Simulation summary

Crystal	Space group	Case	measured	Theory	Remark	Result
C5H4O2N4	No. 2	C_{N} defect	-	the study of a defect (r²SCAN+rVV10, against HSE06's band edges)	-	E_form (mid-gap Fermi level, growth conditions favoring the defect) -0.83 eV
CuGa3N20O56(100) surface	No. 5	-	-	r²SCAN+rVV10	-	surface energy γ 0.19 J m⁻²
SiV5	No. 65	-	-	r2SCAN meta-GGA	-	average vacancy-set energy 2.07 eV
X2-O5Sc2Si(11-1) surface	No. 15	-	-	r2SCAN meta-GGA	-	surface energy γ 1.20 J m⁻²
C2F4	P21/c	interstitial H	-	the study of a defect (r²SCAN+rVV10, against HSE06's band edges)	-	E_form (mid-gap Fermi level, growth conditions favoring the defect) 0.18 eV
MgS2Zn	No. 33	-	-	DD-RSH-CAM with spin-orbit coupling	-	offset of the lowest direct gap above the band gap calculated with DD-RSH-CAM 0.00 eV
AuIn3	No. 86	-	-	r2SCAN meta-GGA	-	volume 23.5 Å³/atom
As2SSe2	No. 62	-	-	HSE06 hybrid DFT	-	calculated smallest direct gap 1.19 eV
Ti3P-type Nb3Si	P42/n	interstitial Fe	-	r2SCAN meta-GGA	-	Fe binding energy (one added atom) -2.38 eV; ΔV on adding one Fe atom 12.1 Å3; change in total cell magnetisation on addition of one iron atom 0.94 μ_B
Ca4Cd3Pb	No. 229	-	-	r²SCAN+rVV10	-	density ρ 5.30 g cm⁻³; decomposition energy (negative if stable) 10 meV atom⁻¹; cohesion energy 2.48 eV/atom; electronic density of states at the Fermi level N(EF) 0.30 per eV per atom
CoPd2Pt2	I4/mmm	-	-	r2SCAN meta-GGA	-	shear modulus of elasticity 82 GPa; Young's modulus (Y) 219 GPa
MgTe4Zn3	No. 121	-	MgTe4Zn3 (alloy, F-43m): band gap = 2.4 eV (UV-vis-NIR transmittance)	an optimally tuned hybrid with spin-orbit coupling	-	calculated Eg 2.67 eV
antifluorite Mg2Ge	Fm-3m	-	band gap = 0.57 eV	r²SCAN+rVV10	-	calculated Eg 0.40 eV
In3N4Y(010) surface	No. 8	-	-	r2SCAN meta-GGA	-	surface energy γ 1.36 J m⁻²
Ge3Si	No. 115	Ir_{Si} defect	-	r²SCAN, against HSE06's band edges	-	donor ionisation energy (EC − ED) 0.59 eV; acceptor CTL w.r.t. VBM 0.59 eV; distance of the deepest charge transition level from the closer band edge 0.32 eV
RbCaAs	P4/nmm	-	-	HSE06 hybrid DFT	-	calculated smallest direct gap 2.32 eV
LaO6Rb3Sb2	No. 164	-	-	HSE06 hybrid DFT	-	calculated smallest direct gap 4.32 eV
Ga7La2Pd(112) surface	No. 99	-	-	r2SCAN meta-GGA	on the PdGa side of (112), S next to La, H to La and Pd	r2SCAN activation energy for dissociation of adsorbed H2S 0.07 eV; r²SCAN transition state energy for dissociative chemisorption of H2S -0.558 eV
In7Te10	R32	-	-	r2SCAN meta-GGA	-	calculated smallest direct gap 1.38 eV
Hf2Ti2N3	C2/m	(31-1) surface	-	r2SCAN meta-GGA	on (31−1), with the saddle 0.16 eV below the gas	dissociative adsorption barrier of gas-phase NH3 (r2SCAN) 0.00 eV
Nb2O2(Se2O5)(SeO3)2	Pc	-	-	HSE06 hybrid DFT	-	calculated smallest direct gap 3.71 eV
Al3Y2Zn	No. 69	-	-	r2SCAN meta-GGA	-	volume 20.9 Å³/atom
AsBaPd(10-11) surface	No. 187	-	-	RPBE	-	energy of hydrogen adsorption with the revised Perdew–Burke–Ernzerhof (RPBE) functional -0.12 eV; energy of oxygen adsorption with the revised Perdew–Burke–Ernzerhof (RPBE) functional -0.15 eV; hydrogen adsorption energy minus oxygen adsorption energy calculated with the RPBE functional 0.04 eV
AgSr2Zn	No. 38	-	-	r2SCAN meta-GGA	-	bulk modulus B 28 GPa
Ag2HgSnTe4	I-4	-	-	HSE06 hybrid DFT	-	calculated smallest direct gap 0.50 eV; calculated energy gap including spin-orbit interaction 0.24 eV
Bi3O7Ru	No. 20	-	-	r²SCAN+rVV10	-	elongation of the equilibrium crystal habit 1.006; Wulff shape flatness 1.07; area fraction of the dominant facet family in the Wulff shape 30 %; mean surface energy of the equilibrium morphology 0.83 J m⁻²; nanoparticle formation energy (size 5 nm) -1.203 eV/atom; Wadell sphericity of the Wulff polyhedron 0.95
pseudobrookite-type O5Ti3(001) surface	-	-	-	r2SCAN meta-GGA	-	vacuum work function 2.92 eV
CaGdZn4	No. 44	-	-	r2SCAN meta-GGA	-	volume 20.4 Å³/atom
MgMn2Mo3O12	No. 13	-	-	r²SCAN+U	-	shear modulus of elasticity 33 GPa; Young's modulus (Y) 91 GPa
Co3Ga16Y4(103) surface	No. 123	spin-restricted	-	r2SCAN meta-GGA	-	surface energy γ 1.32 J m⁻²
Ca5Ga2N4	Cmce	-	-	r2SCAN meta-GGA	-	elongation of the equilibrium crystal habit 1.07; Wulff shape flatness 1.33; area fraction of the dominant facet family in the Wulff shape 30 %; mean surface energy of the equilibrium morphology 0.87 J m⁻²; nanoparticle formation energy (size 5 nm) -0.802 eV/atom; Wadell sphericity of the Wulff polyhedron 0.88
CuNbPt2	No. 59	-	-	r2SCAN meta-GGA	-	density ρ 15.27 g cm⁻³; decomposition energy (negative if stable) -27 meV atom⁻¹; cohesion energy 6.03 eV/atom; electronic density of states at the Fermi level N(EF) 0.42 per eV per atom